DFT results

crystal; space group; observed; method; remark; result
HgBeS2; I-42d, no. 122; -; r2SCAN+rVV10; -; "crystal density 5.98 g cm⁻³; energy above the lowest-energy combination of other phases 41 meV/atom; cohesive energy (E_coh) 3.38 eV/atom"
chalcopyrite cadmium tin diphosphide; -; thermal conductivity = 14 W/(m K) (chalcopyrite, 300 K); Boltzmann equation in r2SCAN; -; "orientation-averaged phonon thermal conductivity at room temperature from r²SCAN Boltzmann transport calculations 17.23 W m-1 K-1; lattice contribution to the thermal conductivity along the least conducting axis at room temperature, calculated by solving the BTE with the r²SCAN functional 16.98 W m-1 K-1; κL anisotropy (max/min) at room temperature from the r²SCAN phonon BTE 1.04; average phonon linewidth-to-frequency ratio at room temperature from the Boltzmann transport equation with r2SCAN 0.48 %; off-diagonal share of the lattice thermal conductivity at room temperature from r2SCAN Boltzmann transport 0.60 %"
Sr2AgAl3; Cm; -; r2SCAN; -; K0 46 GPa
FePSe; P21/c, no. 14; -; a photodiode's simulation (drift-diffusion, with HSE06's gap and carriers and r2SCAN's spectrum); -; "photodiode 3 dB bandwidth 11.43 GHz; efficiency-bandwidth product 11.43 GHz; saturation photocurrent per unit area 4056.3 A/cm²"
ZnSbO2Cl; P21/m, no. 11; -; r2SCAN+rVV10; -; LTC in the direction of easiest heat flow at room temperature from the phonon Boltzmann equation at the r2SCAN level 4.53 W m-1 K-1
Zr3TiN4; R-3m; -; G0W0 from r2SCAN; -; "τe at 2 eV (G₀W₀) 4.5 fs; λ_IMFP of electrons at an energy of 2 eV (G0W0) 2.2 nm; λ_IMFP of electrons at an energy of 5 eV (G0W0) 0.7 nm; G0W0 hole lifetime at 2 eV 5.6 fs; hole λ_inel (2 eV, G₀W₀) 4.9 nm"
Sr7Pt3; P63mc; Sr7Pt3 (Pnma): volume = 34.24 Å³/atom (diffraction); r2SCAN; -; V/N 35.0 Å³ per atom
SrMgBi2; I4/mmm, no. 139; -; r2SCAN+rVV10; -; V/N 31.6 Å³ per atom
uranium difluoride dioxide; R-3m, no. 166; -; HSE06+D3; -; calculated band gap 5.11 eV
Hf2Nb2C3; C2/m, no. 12; -; r2SCAN; -; formation energy per atom -0.85 eV/atom
Pd5AgTe; P4/mmm, no. 123; -; r2SCAN; -; net magnetic moment μ 0.00 μB/atom
Ti11O14; C2/m, no. 12; -; r2SCAN; the magnetic order is undecided; net magnetic moment μ 0.00 μB/atom